Calculated properties

PBEsol run on TeSe in P63mc finished: density = 4.037 g/cm³, mean distance to the nearest neighbour = 2.727 Å, lattice constant a = 4.571 Å, shortest distance from Te to another atom = 2.727 Å
PBEsol run on SrCa3Ni4 in P3m1 finished: volume = 24.8 Å³/atom
GW (G0W0 from HSE06) run on Hg2Mg2SSe3 in P3m1 finished: computed smallest direct gap = 1.493 eV
r2SCAN run on Ag6PO5Br in F-43m finished: formation energy = -0.82 eV/atom
HSE06+D3(BJ) run on SnH3Br in Pmn21 finished: computed band gap = 4.83 eV
GFN1-xTB (tight binding) run on SC16 GaAs in Pa-3, +0.8% biaxial strain in the (001) plane finished: volume = 22.3 Å³/atom; vs measured: unstrained GaAs (F-43m): volume 22.59 Å³/atom (diffraction)
r2SCAN run on α-cristobalite GeO2 finished: shear modulus (Hill average) = 25.72 GPa, Young's modulus (Hill average) = 54.32 GPa, elastic constant C11 = 48.52 GPa, elastic constant C12 = 2.62 GPa, elastic constant C13 = 9.58 GPa; vs measured: GeO2 (amorphous): Young's modulus 43 GPa; GeO2 (amorphous, vitreous): shear modulus 18.9 GPa (77 K)
PET-OMat-S (machine-learned potential) run on cubic perovskite CsMnCl3, (001)-plane biaxial strain: -3% finished: energy relative to the unstrained cell = 9.573 meV/atom, mean in-plane stress, positive in tension = -1.978 GPa
TM run on AuSnP in C2, lattice fixed to that of AuSnAs (remark: doubtful: it relaxed to a cell whose proportions differ from the given one's by over 8%) finished: computed band gap = 0.00 eV
r2SCAN run on Cu6Si in R-3m finished: bulk modulus = 164 GPa
HSE06 run on CaPb2Zr3O9 in Cmmm, at 4.5 gigapascals finished: lattice constant a = 5.820 Å, lattice constant b = 17.41 Å, lattice constant c = 4.082 Å, density = 7.006 g/cm³, mean distance to the nearest neighbour = 2.168 Å, mean distance from the Zr site to its 6 nearest neighbours = 2.055 Å
PET-MAD-S 1.6 (machine-learned potential) run on Ag3Zn2F7 in I4/mmm, at 8 gigapascals finished: volume = 12.2 Å³/atom
SCAN+rVV10 run on KLiZn3O4 in Cm finished: computed band gap = 2.03 eV
vdW-DF run on BaBiCuS3 in Cmcm finished: hole mass (harmonic mean over directions) = 2.422 m_e
PBEsol run on Ta2Al3 in Cmcm, at 5 gigapascals finished: density of states within about 0.2 eV of the Fermi level = 0.568 states/eV per atom
EAM (force field) run on Fe3PtPdNi7 in Pmmm (remark: without LO-TO splitting) finished: highest zone-center phonon frequency = 303 cm-1
r2SCAN run on MnCo2Ni9 in P4/mmm finished: net magnetic moment = 1.17 μB/atom
LAK run on Mg4RhPdGe2 in P-6m2 finished: computed band gap = 0.00 eV
PBEsol run on Mn4GaGe3 in R3, (10-10)-plane biaxial strain: +3.6% finished: net magnetic moment = 0.91 μB/atom
rSCAN run on L10 CoPt in P4/mmm, (001)-plane biaxial strain: +4.5% finished: density of states within about 0.2 eV of the Fermi level = 0.939 states/eV per atom, mean Fermi velocity = 3.576 10⁵ m/s, spin polarisation near the Fermi level = -74.10 %, largest spin moment on one atom = 2.183 μB, energy relative to the unstrained cell = 49.55 meV/atom, mean in-plane stress, positive in tension = 11.56 GPa; vs measured: CoPt (P4/mmm): ordered moment 1.7 μB (for Co, on a powder)
PBEsol run on LaCu2Ga2 in P4/nmm finished: bulk modulus = 96 GPa
rVV10 run on C6H7NO3 in P21/m, at 3 GPa finished: volume = 8.0 Å³/atom; vs measured: C6H7NO3 (P21/m) at ambient pressure: volume 9.54 Å³/atom (200 K, diffraction)
PBEsol run on MoCo5 in Cmmm, (100)-plane biaxial strain: -1.5% finished: net magnetic moment = 0.62 μB/atom
optB88-vdW run on InSbTe2 in R3m finished: density of states within about 0.2 eV of the Fermi level = 0.062 states/eV per atom
LDA run on MgCdZnSe3 in P63mc, at 6 gigapascals finished: volume = 23.1 Å³/atom
HSE06 run on TiRh2Al in Fm-3m, lattice fixed to that of TiCo2Al finished: density of states within about 0.2 eV of the Fermi level = 0.413 states/eV per atom, mean Fermi velocity = 4.928 10⁵ m/s
PBEsol run on Fe7Co2Al3 in Immm, Immm order with 67% unlike pairs finished: volume = 11.3 Å³/atom
WC run on Al2STe2 in Imm2 finished: formation energy = -0.58 eV/atom
HSE06 run on Ag3Zn6Ga2BO12 in I222, (010)-plane biaxial strain: +1.5% finished: computed smallest direct gap = 1.692 eV
PBEsol run on Zn2SnGeN4 in Pmn21, (010)-plane biaxial strain: +2.25% finished: volume = 12.7 Å³/atom
PET-MAD-S 1.6 (machine-learned potential) run on Ag5Zn3 in P4/mmm finished: elastic constant C44 = 38.43 GPa, Poisson's ratio (Hill average) = 0.355, longitudinal speed of sound in a polycrystal = 3.575 km/s, transverse speed of sound in a polycrystal = 1.696 km/s, elastic Debye temperature = 224.7 K
HSE06 run on K5H4Br in R-3m finished: computed smallest direct gap = 4.614 eV, median energy of the optical transitions = 8.551 eV